Calculated properties

With LDA, we obtain for γ-iron disilicide ((111) plane strained biaxially by +0.5%) a density of states within about 0.2 eV of the Fermi energy of 0.863 states/eV per atom and an average Fermi velocity of 4.089 10⁵ m/s.
With PBEsol+D3(BJ), we obtain for tetragonal SnIn$_{3}$Mg$_{4}$ (space group P4/mmm, no. 123) (remark: doubtful) a density of states within about 0.2 eV of the Fermi energy of 0.395 states/eV per atom.
Calculations on monoclinic CuAu$_{3}$Re (space group C2/c, no. 15) ((100) plane strained biaxially by -3%) with PBEsol (remark: doubtful: the cells may differ in a second way, such as a distortion that only some of them made, so their differences needn't come from the stated change) yield a density of states within about 0.2 eV of the Fermi energy of 0.873 states/eV per atom, a spin polarization near the Fermi level of 0.30 %, a maximum site-projected spin moment of 0.799 Bohr magnetons, an energy relative to the unstrained structure of 10.42 meV per atom and an average in-plane normal stress (+ tensile, − compressive) of -5.480 GPa.
Calculations on fcc metallic silver with LDA yield a density of states within about 0.2 eV of the Fermi energy of 0.249 states/eV per atom, an average Fermi velocity of 14.74 10⁵ m/s, a polycrystalline shear modulus in the Voigt-Reuss-Hill approximation of 37.64 GPa, an E$_{VRH}$ of 103.4 GPa, an elastic tensor component C$_{11}$ of 159.9 GPa and an elastic tensor component C$_{12}$ of 124.3 GPa. As measured, it has a shear modulus of 30.3 GPa (293 K, isotropic aggregate), a Young's modulus of 80 GPa (fcc, 293 K), a C11 of 124 GPa (single crystal, 300 K) and a C12 of 93.4 GPa (A1, single crystal, 298 K, adiabatic).
With r2SCAN+rVV10, we obtain for Mo2HfSe6 (space group C2/m) a density of states within about 0.2 eV of the Fermi energy of 0.252 states/eV per atom.
With rSCAN, we obtain for cubic PbCu$_{7}$ (space group Fm-3m, no. 225) a density of states within about 0.2 eV of the Fermi energy of 0.283 states/eV per atom.
With SOGGA, we obtain for monoclinic Sc$_{4}$AsSb$_{2}$Bi (space group P2/m, no. 10) a density of states within about 0.2 eV of the Fermi energy of 0.194 states/eV per atom.
Calculations on monoclinic CoNiC2 (space group Pm) with r²SCAN yield a density of states within about 0.2 eV of the Fermi energy of 0.704 states/eV per atom and an average Fermi velocity of 2.594 10⁵ m/s.
With rSCAN, we obtain for Hf4InGa (space group Cmmm) (+1.2% uniaxial strain along [010]) a density of states within about 0.2 eV of the Fermi energy of 0.360 states/eV per atom.
With PBEsol, we obtain for trigonal PtCo$_{2}$ (space group P-3m1, no. 164) ((0001) plane strained biaxially by +2%) a density of states within about 0.2 eV of the Fermi energy of 0.910 states/eV per atom, an average Fermi velocity of 3.819 10⁵ m/s, a spin polarization near the Fermi level of -61.02 %, a maximum site-projected spin moment of 1.787 Bohr magnetons, an orbital contribution to the magnetic moment of the most magnetic element of 0.093 Bohr magnetons and an energy relative to the unstrained structure of 14.83 meV per atom.
With PBEsol, we obtain for hexagonal Pt$_{3}$TiSiGe (space group P-6m2, no. 187) a density of states within about 0.2 eV of the Fermi energy of 0.603 states/eV per atom, a spin polarization near the Fermi level of 10.24 % and a maximum site-projected spin moment of 0.308 Bohr magnetons.
Calculations on trigonal ordered Ba$_{0.5}$Sr$_{0.5}$InP (space group P-3m1, no. 164) (in the BaSrAg$_{2}$P$_{2}$ lattice) with MS-PBEl yield a density of states within about 0.2 eV of the Fermi energy of 0.189 states/eV per atom.
Calculations on tetragonal BiTi$_{2}$Hf$_{2}$Sb (space group I4mm, no. 107) with r²SCAN yield a density of states within about 0.2 eV of the Fermi energy of 0.587 states/eV per atom.
With r2SCAN+rVV10, we obtain for rhombohedral titanium(IV) selenide (TiSe$_{2}$) (space group R-3m, no. 166) ((0001) plane strained biaxially by +2.4%) (remark: doubtful: the average over energy may be far from the value at the Fermi level itself, and can even change the other way) a density of states within about 0.2 eV of the Fermi energy of 0.182 states/eV per atom.
With GW (G0W0 from PBEsol), we obtain for TiCo (space group Pm-3m) (-2.4% uniaxial strain along [111]) a density of states within about 0.2 eV of the Fermi energy of 0.697 states/eV per atom and a spin polarization near the Fermi level of 60.78 %.
Calculations on cubic aluminium monoselenide (AlSe) (space group Fm-3m, no. 225) (in the InSe lattice) with r²SCAN yield a density of states within about 0.2 eV of the Fermi energy of 0.527 states/eV per atom and an average Fermi velocity of 7.509 10⁵ m/s.
Calculations on In2Ga2AsSb3 (space group R-3m) with LDA (remark: doubtful) yield a density of states within about 0.2 eV of the Fermi energy of 0.559 states/eV per atom.
With r²SCAN, we obtain for MnRuP (space group P-62m) (remark: not the ground state) a density of states within about 0.2 eV of the Fermi energy of 0.274 states/eV per atom, a spin polarization near the Fermi level of -54.70 %, a polycrystalline shear modulus in the Voigt-Reuss-Hill approximation of 95.74 GPa, an E$_{VRH}$ of 246.9 GPa, an elastic tensor component C$_{11}$ of 341.8 GPa and an elastic tensor component C$_{12}$ of 136.8 GPa.
Calculations on rhombohedral tantalum(IV) selenide (TaSe$_{2}$) (space group R-3m, no. 166) (+1.6% biaxial strain in (0001), no Poisson relaxation) with r2SCAN+D3(BJ) yield a density of states within about 0.2 eV of the Fermi energy of 0.588 states/eV per atom, an average Fermi velocity of 4.674 10⁵ m/s, an energy relative to the unstrained structure of 5.660 meV per atom and an average in-plane normal stress (+ tensile, − compressive) of 2.458 GPa.
With vdW-DF-cx, we obtain for Lu4CO3 (space group Cmmm) (-4.5% biaxial strain in the (001) plane) a density of states within about 0.2 eV of the Fermi energy of 0.239 states/eV per atom.
Calculations on PtPd2NiGe4 (space group Pm) (+4.5% uniaxial strain along [001], other dimensions held) with PBEsol yield a density of states within about 0.2 eV of the Fermi energy of 0.334 states/eV per atom, an energy relative to the unstrained structure of 16.94 meV per atom and a uniaxial stress (tension positive) of 7.981 GPa.
Calculations on cubic BiKN$_{2}$ (space group Fd-3m, no. 227) with LDA yield a density of states within about 0.2 eV of the Fermi energy of 0.910 states/eV per atom.
With PBEsol, we obtain for cubic Ba$_{4}$AsS$_{3}$ (space group Pm-3m, no. 221) ((111) plane strained biaxially by +3.6%) a density of states within about 0.2 eV of the Fermi energy of 0.537 states/eV per atom, an energy relative to the unstrained structure of 15.30 meV per atom and an average in-plane normal stress (+ tensile, − compressive) of 2.045 GPa.
Calculations on orthorhombic Pb$_{3}$Sn$_{5}$Si$_{2}$ (space group Imm2, no. 44) ((010) plane strained biaxially by -1.5%) with MVS yield a density of states within about 0.2 eV of the Fermi energy of 0.052 states/eV per atom.